Computed values

ordered In0.75Ga0.25N (#215) by HSE06 (remark: without LO-TO splitting) -> ω_max(Γ) 624 1/cm
ordered WSe1.5Te0.5 (#156), under biaxial strain of -1.5% in the (0001) plane by rVV10 -> softest optical mode frequency at q = 0 (negative if unstable) 21.07 1/cm
ScRuCoIn (#216) by GAM -> E_form -0.2 eV per atom
TiPtGa (#194) by HSE06 -> E_form -0.9 eV per atom
ordered Pd3In1.5Ga0.5Tl (#65) by r2SCAN -> mass per unit volume 11.47 g/cc, mean NN distance 2.758 Å, cell parameter a 4.623 Å, b-axis length 14.05 Å, c-axis lattice parameter 6.513 Å, average nearest-neighbor distance at the 8-coordinate Tl site 2.894 Å
TaPd2In (P4/mmm) by HISS -> average DOS within approximately ±0.2 eV of the Fermi level 0.575 states/eV per atom, Fermi velocity averaged over the Fermi surface 5.645 10⁵ m/s
CuGaSe2 (#156) by r2SCAN (remark: without LO-TO splitting) -> ω_max(Γ) 277 1/cm; vs measured: CuGaSe2 (I-42d): highest zone-centre phonon = 257 cm⁻¹ (polarised infrared reflectivity)
TaTiSi4 (#8) by HISS -> average DOS within approximately ±0.2 eV of the Fermi level 0.308 states/eV per atom
BeMgCd2Te2Se2 (Cmm2) by PBEsol -> hole effective mass (harmonic mean over directions) 0.294 m_0, Voigt–Reuss–Hill shear modulus 18.42 GPa, modulus of elasticity (Hill average) 49.10 GPa, highest zone-center phonon frequency of the computed cell 431.1 1/cm, excess enthalpy over a mechanical mixture of P-42m BeMgCd2Te4 and P-42m BeMgCd2Se4 18.17 meV/atom, Poisson's ratio (Voigt–Reuss–Hill average) 0.333
Au2AgSi (#166) by MACE-MPA-0 (machine-learned potential) (remark: doubtful: it relaxed to a cell whose proportions differ from the given one's by over 8%) -> softest optical mode frequency at q = 0 (negative if unstable) 62.41 1/cm
TiW2C2 (Immm) by PBEsol -> E_form -0.4 eV per atom
Y4AgAu3Te2 (#44) by PBEsol -> mean Au–neighbor distance (3 nearest neighbors) 2.635 Å
Ta2Nb2AsSb3 (Pmm2) by PBEsol (remark: without LO-TO splitting) -> ω_max(Γ) 249 1/cm
Ba2HgO2Cl2 (#12) by DSH -> calculated band gap 6.8 eV
orthorhombic SiS2, ε_[100] = +3%, uniaxial by r2SCAN+D3(BJ) -> softest optical mode frequency at q = 0 (negative if unstable) 74.91 1/cm
Cs3AuBr2 (#139) by r2SCAN -> calculated smallest valence-to-conduction band gap at the same k-point 3.090 eV